According to r2SCAN+U, cubic CuRuO3 (space group Im-3) has an average volume per atom of 10 Å³ per atom.

At the r2SCAN+U level, monoclinic FeO (space group P2_1/c) shows an average volume per atom of 12 Å³ per atom. Measurements on FeO (R-3m) find a volume of 10.07 Å³/atom (8 K, diffraction).

At the DFT (r2SCAN) level, tetragonal BaYCuFeO5 (space group P4mm) shows a formation energy from the elements of -2.4 eV/atom.

At the r2SCAN+rVV10 level, orthorhombic BaZrSe2S (space group Pnma) shows a modulus of rigidity (G) of 32 GPa and a Young's modulus E of 80 GPa.

At the r2SCAN+U+rVV10 level, rhombohedral Zn2MnSnO6 (space group R3) shows an average volume per atom of 10 Å³ per atom.

According to DFT (r2SCAN), CaFe2N3 (space group Cmc21) has a modulus of rigidity (G) of 38 GPa and a Young's modulus E of 105 GPa.

According to DFT (r2SCAN), triclinic InNb3O6 (space group P-1) has an average volume per atom of 14 Å³ per atom.

At the DFT (r2SCAN) level, orthorhombic Cs4NaPbNS3 (space group Cmcm) (remark: the magnetic order is undecided) shows a largest atomic magnetic moment of 0.34 μB, a saturation magnetization of 0.00 T, a Fermi-level spin polarization magnitude of 0.00 % and an energy of the lowest non-ferromagnetic order relative to the ferromagnetic state of -3 meV per magnetic atom.